DFT results

| Crystal | Space group | Case | Theory | Remark | Result | observed |
|---|---|---|---|---|---|---|
| NaCaIn3P4 | P-43m | on the lattice of NaSrIn3P4 | MACE-MPA-0+D3(BJ) (machine-learned potential) | without LO-TO splitting | highest zone-center phonon frequency 335 cm⁻¹ | - |
| trigonal GeSb2O6 | No. 162 | - | HSE06@PBE | - | computed band gap 2.53 eV | - |
| monoclinic AlBP2 | No. 12 | - | rVV10 | - | formation energy -0.24 eV per atom | - |
| monoclinic Pt5Te4 | No. 14 | - | PET-OMAD-S (machine-learned potential) | - | bulk modulus 127 GPa | - |
| hexagonal WTaO4 | No. 187 | under biaxial strain of +1.5% in the (0001) plane, other dimensions fixed | r2SCAN+SOC | - | computed band gap 0.00 eV | - |
| La3Re2O10 | C2/m | -0.75% biaxial strain in the (001) plane | LAK | - | net magnetic moment 0.07 μB per atom | - |
| monoclinic Ga6PAs5 | No. 8 | under biaxial strain of -2.25% in the (001) plane, other dimensions fixed | DFT (PBE) | - | mean electron effective mass 0.04 electron masses | - |
| hexagonal Co3Ti3Ge2Si | No. 174 | - | MACE-MPA-0 (machine-learned potential) | - | volume 13.5 Å³ per atom | - |
| orthorhombic ordered In0.75Ga0.25P0.75As0.25 | No. 44 | Imm2 ordering, 50% unlike pairs | HSE06@PBE | - | computed band gap 0.97 eV | - |
| tetragonal ordered Sr0.5Ca0.5Mo0.5W0.5O4 | No. 82 | ε_biax = +3% in the (001) plane | DFT (PBEsol) | doubtful | mean electron effective mass 2.69 electron masses | - |
| beta-zirconium nitride chloride | - | ε_biax = -1.5% in the (0001) plane | r2SCAN meta-GGA | - | computed band gap 2.05 eV | unstrained ZrNCl (R-3m): band gap = 2.5 eV |
| orthorhombic niobium pentoxide | No. 59 | - | MACE-MPA-0+D3(BJ) (machine-learned potential) | - | energy relative to the I4/mmm structure -186.3 meV/atom | - |